DFT results

formula; symmetry; system; functional; remark; result; expt.
In3AlP2As2; P3m1; neutral P-on-Al antisite (P_Al), relative to the pure elements, supercell of 32 atoms; r2SCAN meta-GGA; -; defect formation enthalpy ΔHf 2.86 eV; -
CsKZnSn; Amm2; Rb-on-K substitution, sublattice concentration 1/8; HSE06 hybrid DFT; doubtful: it includes the strain energy of another functional's geometry; energy of substitution -0.01 eV; -
SrPd2P4; -; (100) slab, ~10 Å thick, indexed on the ordered crystal's axes, outermost P replaced by Sb; HSE06 hybrid DFT; doubtful; density of states N(E) averaged over approximately EF ± 0.2 eV 0.105 states/eV per atom; -
Sc3NiZn2; Cmmm; (010) facet, 20.6 Å slab; rVV10; doubtful: it includes the strain energy of another functional's geometry; γ_surf 1.48 J/m2; -
MoIr8; I4/mmm; -; PET-MAD-S 1.6 (machine-learned potential); -; bulk elastic modulus 272 GPa; -
CsAgBiCl6; C2; -; r2SCAN meta-GGA; -; ΔHf -1.20 eV atom⁻¹; -
TaMo3Se7Te; P3m1; P substitutional on Te (P_Te), 1-in-4 replacement; rVV10; doubtful: the cells may differ in a second way, such as a distortion that only some of them made, so their differences needn't come from the stated change; density of states N(E) averaged over approximately EF ± 0.4 eV 0.351 states/eV per atom; -
Sr3VN3; Cmcm; neutral Sr monovacancy (v_Sr) (site 1 of 2), calculated in a cell of 28 atoms; PBEsol+DMFT; -; "largest persistent d-electron local moment in the paramagnet 0.526 μB; highest instantaneous on-site magnetic moment of the d electrons 1.655 μB"; -
Ca2TiNi3As4; C222; -; DFT (PBEsol); -; "lattice parameter a 5.774 Å; cell length b 5.788 Å; c 9.988 Å"; -
Sr2Ni3; Immm; -; PET-OMat-S (machine-learned potential); -; volume per atom 20.5 Å³/atom; -
MgAuSb; -; (110) slab, ~11 Å thick, indexed on the ordered crystal's axes; vdW-DF2; -; calculated bandgap 0.00 eV; -
Rh2Pt5; C2/m; (001) surface, 12.2 Å film; DFT (PBEsol); -; density of states N(E) averaged over approximately EF ± 0.2 eV 1.833 states/eV per atom; -
zinc metasilicate; R3m; -; vdW-DF2; -; ΔHf -2.09 eV atom⁻¹; ZnSiO3 (phase not stated): formation enthalpy -1260 kJ/mol, or -2.612 eV/atom (298 K)
palmierite-type barium orthovanadate; -; -; PET-OMAD-S+D3(BJ) (machine-learned potential); -; volume per atom 15.1 Å³/atom; volume 15.79 Å³/atom (diffraction)
Ti4ZnGe7; I-4m2; Si substituting for Ge (site 3 of 5), 3.57% Si; r2SCAN meta-GGA; -; density of states N(E) averaged over approximately EF ± 0.4 eV 0.377 states/eV per atom; -
Ga3AlP4; I212121; neutral P vacancy (next to 4 Ga), 32-atom cell; r2SCANh; -; "calculated HOMO-LUMO gap 0.000 eV; highest spin moment of any atom 0.082 μB"; -
MgLaPdSi2; I-4m2; (100) facet, 6.3 Å slab; DFT (PBEsol); -; calculated bandgap 0.00 eV; -
InGa5P5As; Cm; neutral P-on-Ga antisite (P_Ga) (site 2 of 5), relative to the pure elements, supercell of 36 atoms; DFT (PBEsol); -; defect formation enthalpy ΔHf 2.09 eV; -
Zr3GaN; Cmcm; O substitutional on N (O_N), 1-in-6 replacement; HSE06 hybrid DFT; -; energy of substitution -1.51 eV; -
NbCrTe5; P21/m; -; DFT (PBEsol); -; bulk elastic modulus 36 GPa; -
SnGe5Se3Te3; Cm; neutral Se-on-Ge antisite (Se_Ge) (site 5 of 5), relative to the pure elements, supercell of 36 atoms; PET-OMAD-S (machine-learned potential); -; defect formation enthalpy ΔHf 0.95 eV; -
La3Pd; Pnma; (100) facet, 10.8 Å slab; HISS; -; calculated bandgap 0.00 eV; -
MgSnZn2O4; Cm; -; r2SCAN meta-GGA; -; shortest nearest-neighbor distance 1.968 Å; -
W2P3; C2/m; S substitutional on P (S_P) (site 1 of 3), 1-in-18 replacement; r2SCAN+SOC; -; density of states N(E) averaged over approximately EF ± 0.4 eV 0.335 states/eV per atom; -